Compound, Symmetry, System, Method, Result, expt.
zircon-type LuPO4, I41/amd, "+3% uniaxial strain along [001], other dimensions held", optB88-vdW, calculated VBM–CBM gap 5.8 eV, unstrained LuPO4 (I41/amd): optical gap = 8.6 eV (host exciton creation energy)
ZrAuAl, F-43m, -, OFR2, cell volume per atom 20 Å³ per atom, -